formula  space group  case  theory  remark  result  observed
trigonal Sn6Ge5Si  P3m1  Al_Ge defect (site 2 of 5), 1 in 15  r²SCAN  -  cell parameter a 4.285 Å; cell length c 21.57 Å; ⟨d_NN⟩ (dopant site, 4-fold coordination) 2.601 Å; relative change in volume per atom -0.275 %  -
HfZrTi2Si8  Pmm2  Lu substituting for Zr, 1 in 4  r²SCAN  -  cell parameter a 3.604 Å; b 3.614 Å; cell length c 14.17 Å; ⟨d_NN⟩ (dopant site, 10-fold coordination) 2.817 Å; relative change in volume per atom 0.505 %  -
triclinic AuSe6Br2  P-1  I_Br defect, 1 in 6  r2SCAN+D3(BJ)  -  cell parameter a 4.334 Å; b 7.796 Å; cell length c 8.072 Å; average distance from the dopant atom to the nearest neighboring atom 2.759 Å; relative change in volume per atom 1.306 %  -
trigonal In3Pd2  P-3m1  Y_Pd defect, 1 in 18  r²SCAN  -  cell parameter a 4.612 Å; cell length c 5.565 Å; ⟨d_NN⟩ (dopant site, 11-fold coordination) 3.049 Å; relative change in volume per atom 2.652 %  -
monoclinic Al7InP6As2  Cm  S_As defect (site 1 of 2), 1 in 4  r²SCAN  -  cell parameter a 25.64 Å; b 3.926 Å; cell length c 6.833 Å; ⟨d_NN⟩ (dopant site, 4-fold coordination) 2.443 Å; relative change in volume per atom -1.147 %  -
YNb3Fe8  P3m1  -  r²SCAN  -  cell parameter a 4.963 Å; cell length c 8.128 Å  -
orthorhombic CoMn2B2  Cmmm  Ni_Mn defect, 25% Ni  GGA-PBEsol  -  cell parameter a 2.927 Å; b 10.31 Å; cell length c 2.845 Å; ⟨d_NN⟩ (dopant site, 6-fold coordination) 2.120 Å; relative change in volume per atom -0.279 %  -
orthorhombic zinc metasilicate (ZnSiO3)  Pnc2  -  HSE  -  cell parameter a 4.960 Å; b 7.198 Å; cell length c 4.842 Å; D_calc 5.435 g/cm³; average distance from each atom to its closest neighbor 1.826 Å; smallest interatomic separation 1.765 Å  ZnSiO3 (ilmenite, R-3): density 5.253 g/cm³ (X-ray density, powder X-ray diffraction)
TiRuPtAl  P4mm  Mn substituting for Ti, 1 in 8  GGA-PBEsol  -  cell parameter a 3.114 Å; cell length c 5.847 Å; ⟨d_NN⟩ (dopant site, 14-fold coordination) 2.820 Å; relative change in volume per atom -0.550 %  -
tetragonal NiPtCa2N  P4/mmm  Sn_Pt defect, 1 in 6  r²SCAN  -  cell parameter a 5.011 Å; cell length c 3.511 Å; ⟨d_NN⟩ (dopant site, 8-fold coordination) 3.157 Å; relative change in volume per atom 1.941 %  -
cubic NbPbO3  Pm-3m  In_Pb defect, 25% In  r²SCAN  -  cell parameter a 4.053 Å; ⟨d_NN⟩ (dopant site, 12-fold coordination) 2.912 Å; relative change in volume per atom -0.401 %  -
orthorhombic Cu13Pd3  Amm2  -  r²SCAN  -  cell parameter a 7.325 Å; b 7.196 Å; cell length c 7.387 Å  -
cubic OsYBa2O6  Fm-3m  -  r²SCAN  not the ground state  cell parameter a 8.376 Å; D_calc 7.344 g/cm³; average distance from each atom to its closest neighbor 2.192 Å; smallest interatomic separation 1.967 Å  a = 8.354 Å (cubic ordered double perovskite, 290 K, neutron powder diffraction)
tetragonal BiGaIn6  P4/mmm  -  r²SCAN  -  cell parameter a 4.914 Å; cell length c 8.707 Å  -
monoclinic ZnAl11Ga3P6As9  Cm  -  r²SCAN  -  cell parameter a 13.11 Å; b 11.84 Å; cell length c 9.673 Å  -
V2W6CN7  P3m1  P substituting for N (site 7 of 7), 14.3% P  r²SCAN  -  cell parameter a 2.876 Å; cell length c 23.03 Å; ⟨d_NN⟩ (dopant site, 6-fold coordination) 2.376 Å; relative change in volume per atom 4.933 %  -
rhombohedral ZnHg2MgTe4  R3m  Br_Te defect (next to 3 Hg and 1 Zn), 1 in 16  r²SCAN  -  cell parameter a 4.555 Å; cell length c 44.92 Å; ⟨d_NN⟩ (dopant site, 4-fold coordination) 2.938 Å; relative change in volume per atom 0.949 %  -
orthorhombic platinum silicide  Pnma  Pb_Si defect, 12.5% Pb  GGA-PBEsol  -  cell parameter a 5.762 Å; b 3.613 Å; cell length c 6.046 Å; ⟨d_NN⟩ (dopant site, 8-fold coordination) 2.811 Å; relative change in volume per atom 5.660 %  -
hexagonal NbZrN2  P63mc  Hf_Zr defect, 25% Hf  r²SCAN  -  cell parameter a 3.158 Å; cell length c 10.67 Å; ⟨d_NN⟩ (dopant site, 6-fold coordination) 2.240 Å; relative change in volume per atom -0.427 %  -
Sc2Ir5B4  Fmmm  -  r²SCAN  -  cell parameter a 5.410 Å; b 9.437 Å; cell length c 11.31 Å  -
monoclinic AsS2  P21  Te_S defect (site 6 of 8), 3.12% Te  rVV10  -  cell parameter a 7.243 Å; b 10.19 Å; cell length c 7.932 Å; ⟨d_NN⟩ (dopant site, 2-fold coordination) 2.666 Å; relative change in volume per atom 1.385 %  -
trigonal Cd3STe2  P3m1  Se_S defect, 1 in 4  r²SCAN  -  cell parameter a 4.493 Å; cell length c 11.01 Å; ⟨d_NN⟩ (dopant site, 4-fold coordination) 2.721 Å; relative change in volume per atom 0.989 %  -
tetragonal CuUP2  I4/mmm  As_P defect (4-fold site), 5% As  GGA-PBEsol  -  cell parameter a 3.731 Å; cell length c 18.24 Å; ⟨d_NN⟩ (dopant site, 4-fold coordination) 2.466 Å; relative change in volume per atom 0.703 %  -
triclinic Ga2CdSe2Te2  P1  Si_Ga defect (site 1 of 2), 1 in 10  r²SCAN  -  cell parameter a 5.988 Å; b 6.071 Å; cell length c 7.049 Å; ⟨d_NN⟩ (dopant site, 4-fold coordination) 2.518 Å; relative change in volume per atom 0.319 %  -